Formula	Space group	Case	Method	Computed direct band gap [eV]	measured
cubic K2TeCl6	Fm-3m	-	B3LYP	3.906	-
CdSnS2	R3m	-	PBE0@PBE	1.043	-
β-tridymite SiO2	P63/mmc	-3% biaxial strain in the (11-20) plane, other dimensions held	GGA-PBE	5.492	unstrained SiO2 (P42/mnm): optical gap = 8.75 eV (single crystal, 290 K, optical absorption threshold)
AlBN2	P3m1	biaxially strained by -4.5% in the (0001) plane	GW (G₀W₀@PBEsol)	6.357	-